First-principles data

Q: What does PBEsol+DMFT give for KO3Ru [R-3] (+3% (0001) biaxial strain)?
A: The max. long-lived d moment (PM state) is 0.391 μ_B, the highest instantaneous on-site magnetic moment of the d electrons is 1.740 μ_B and the mass enhancement factor is 1.366.

Q: What does MS-PBEl give for AlNi6Te2 [I4mm]?
A: The density of states within about 0.2 eV of the Fermi energy is 0.609 states/eV per atom.

Task: estimate the r2SCAN meta-GGA result for BiCeTe [P4/nmm] (-4.5% (100) biaxial strain) (remark: doubtful: the cells may be in different spin or electronic states, so their differences needn't come from the stated change).
Answer: net magnetic moment μ 0.3 μB per atom

Task: estimate the WC result for wurtz-stannite Ag2HgGeS4 [Pmn21].
Answer: calculated direct gap Eg,dir 0.343 eV

Q: What does PBEsol+D3(BJ) give for C4H5BrClN3 [P-1] (remark: doubtful)?
A: The direction-averaged hole mass mh (harmonic mean) is 1.769 m_0.

Task: estimate the optB88-vdW result for Au3Nb [Pmmn].
Answer: cell volume per atom 18 Å^3/atom

Task: estimate the r2SCAN meta-GGA result for AgCo [P3m1].
Answer: net magnetic moment μ 0.9 μB per atom

Task: estimate the GGA-PBEsol result for GaZr [Cmcm] (keeping the ZrSi lattice).
Answer: calculated electronic band gap 0.0 eV

Task: estimate the GGA-PBEsol result for AsCHf2 [P63/mmc].
Answer: density of states within about 0.2 eV of the Fermi energy 0.565 states/eV per atom

Q: What does GGA-PBEsol give for Ba2La2O5 [P4/mmm]?
A: The E_form is -2.9 eV per atom.

Q: What does PET-MAD-S 1.6 (machine-learned potential) give for Sn4Ti6Zr [R-3m]?
A: The c44 is 26.64 GPa, the Poisson's ratio (Voigt–Reuss–Hill average) is 0.387, the vL (polycrystal) is 4.628 km s⁻¹, the aggregate shear-wave velocity VS is 1.989 km s⁻¹ and the ΘD (elastic) is 249.6 K.

Task: estimate the HSE06 hybrid DFT result for MoNbTe4 [P-3m1] (+2% biaxial strain parallel to (0001), zero out-of-plane strain).
Answer: density of states within about 0.4 eV of the Fermi energy 0.345 states/eV per atom

Task: estimate the GGA-PBEsol result for Br2CrFGa [P4/mmm] (treated as non-magnetic).
Answer: a 5.087 Å, lattice constant c 3.765 Å, ρ_calc 5.122 g/cm3 and average nearest-neighbor distance 2.403 Å

Q: What does SOGGA give for FeIr9Cu2 [P4/mmm]?
A: The net magnetic moment μ is 0.2 μB per atom.

Q: What does PET-MAD-S 1.6 (machine-learned potential) give for C3Zn2Zr5 [R-3m]?
A: The E_form is -0.7 eV per atom.

Task: estimate the r2SCAN+D3(BJ) result for C5H5Cl3Ti [P21/m].
Answer: a 6.515 Å, b lattice parameter 10.38 Å, lattice constant c 6.544 Å, ρ_calc 1.849 g/cm3, average nearest-neighbor distance 1.409 Å and angle between the a and c axes of the conventional cell 117.1 °
When C5H5Cl3Ti (P21/m) is measured, a = 6.589, b = 10.395, c = 6.69 Å (296 K, X-ray diffraction, on the paper's own axes).